Task: estimate the PBE result for PdLiKBr4 (Pmmm).
Answer: cell volume per atom 31.1 Å^3/atom

Task: estimate the PBE result for Ga4ZnCdO8 (F-43m) (remark: doubtful).
Answer: harmonic average of the effective mass of holes over crystal directions 1.949 m0

Task: estimate the r2SCAN result for Ca3P4 (Fdd2).
Answer: theoretical minimum direct band gap 1.321 eV

Task: estimate the PBEsol+D3(BJ) result for NaSH (P2_1/m).
Answer: ΔHf -0.80 eV/atom
Experimentally, NaSH (II, R-3m) has a formation enthalpy of -56.5 kcal/mol.

Task: estimate the PBEsol result for Al6CuRu5 (Cmmm) (uniaxial strain ∥ [001]: -3.6%).
Answer: maximum distance from Al to its first-shell neighbors 3.134 Å and mean transverse normal strain 1.089 %

Task: estimate the PBE result for Al4Te2SeS (Pm) (-0.5% biaxial strain parallel to (100)).
Answer: cell volume per atom 29.0 Å^3/atom

Task: estimate the GFN1-xTB (tight binding) result for Ga3AlO6 (R3) (-0.75% uniaxial strain along [0001]).
Answer: strain energy per atom 0.339 meV per atom and uniaxial tensile stress (negative in compression) -1.409 GPa

Q: What does LDA give for hexagonal close-packed Ni?
A: The cell volume per atom is 10.1 Å^3/atom.
Measurements on Ni (Fm-3m) find a volume of 10.94 Å³/atom (293 K, diffraction).

Task: estimate the PBEsol+D3(BJ) result for Al3GaZn2O8 (Cm) (+1.5% biaxial strain in (001), no Poisson relaxation).
Answer: theoretical minimum direct band gap 2.025 eV

Q: What does PET-OMat-S (machine-learned potential) give for Pb3PtP2 (P1) (remark: without LO-TO splitting)?
A: The maximum zone-center phonon frequency (no LO-TO splitting) is 308 cm-1.

Task: estimate the AM05 result for HT-CoLiO2.
Answer: me* 1.53 m0

Task: estimate the PBEsol result for Ta2LuYO8 (P2).
Answer: min. optical phonon freq. at Γ (imag. as negative) 107.2 cm-1 and average high-frequency dielectric constant 4.732

Task: estimate the rev-vdW-DF2 result for Sc2Ge2Se5 (P-3m1).
Answer: ΔHf -1.03 eV/atom

Task: estimate the PBEsol result for SnOsS (Pmn2_1).
Answer: ΔHf -0.23 eV/atom

Q: What does PBEsol give for Ca2La (Fd-3m)?
A: The min. optical phonon freq. at Γ (imag. as negative) is -32.54 cm-1.

Q: What does B3LYP give for CuAu-ordered GaSb0.5As0.5 (+1.5% biaxial strain parallel to (100)) (remark: doubtful: the run may have ended in a false, metastable or unconverged electronic or spin state)?
A: The theoretical E_gap is 0.29 eV.
Measurements on unstrained GaSb0.5As0.5 (alloy, F-43m) find a band gap of 0.81 eV.

Task: estimate the PBEsol result for AlGa2YN4 (P-42m).
Answer: ρ_calc 5.124 g/cc, average nearest-neighbor distance 1.973 Å, a-axis lattice constant 4.684 Å, cell length c 4.599 Å and average distance from the Y site to its 4 nearest neighbors 2.176 Å

Q: What does rVV10 give for TiSnS2Se2 (P3m1) (+0.5% biaxial strain parallel to (0001))?
A: The out-of-plane strain normal to (0001) is -0.392 %.

Q: What does WC give for Co3YB2 (P6/mmm)?
A: The DOS near EF (about ±0.2 eV) is 0.576 states/eV per atom.

Task: estimate the PBEsol result for ZrHfCaBaO6 (Pmmm).
Answer: ΔHf -3.31 eV/atom

Task: estimate the PBEsol result for BaSeO4 (F-43m) (under an applied pressure of 10 GPa).
Answer: cell volume per atom 15.7 Å^3/atom
As measured, BaSeO4 (Pnma) at ambient pressure has a volume of 15.63 Å³/atom (293 K, diffraction).

Q: What does mBJ give for MnSbSe2I (C2/m) (FM spin arrangement)?
A: The largest single-site spin moment (m_max) is 4.317 μ_B.

Task: estimate the LDA (VWN) result for MoWSb2Cl2 (P-6m2).
Answer: DOS near EF (about ±0.2 eV) 0.890 states/eV per atom

Q: What does MACE-MPA-0 (machine-learned potential) give for SrTi3O6 (P4/mmm)?
A: The bulk modulus B0 is 178 GPa.